- antifluorite Na2O: HSE06 hybrid DFT calculated smallest direct gap 3.542 eV
- AgYSSe [#4]: DD-r²SCANH calculated smallest direct gap 2.203 eV
- strontium telluride SrTe [#160]: HSE06 hybrid DFT calculated smallest direct gap 3.153 eV; vs measured: SrTe (Fm-3m): smallest direct gap = 3.6 eV (optical spectroscopy)
- W3S5Te [#8]: rVV10 calculated smallest direct gap 1.104 eV